DFT results

Ge1 N4 Si2 (R3m, No. 160), at p = 10 GPa
functional: GFN1-xTB (tight binding)
volume: 9.1 Å³/atom

ferroelectric LiTaO3 (R3c)
functional: SevenNet-l3i5+D3(BJ) (machine-learned potential)
volume: 10.6 Å³/atom
observed: volume = 10.56 Å³/atom (diffraction)

Al1 As1 B1 Bi1 (R3m, No. 160)
functional: PBE+D3(BJ)
volume: 21.8 Å³/atom

Fe6 Ni1 Pt1 (P4/mmm, No. 123), uniaxially strained by -0.75% along [110]
functional: EAM (force field)
remark: doubtful: it relaxed to a cell whose proportions differ from the given one's by over 8%
volume: 11.5 Å³/atom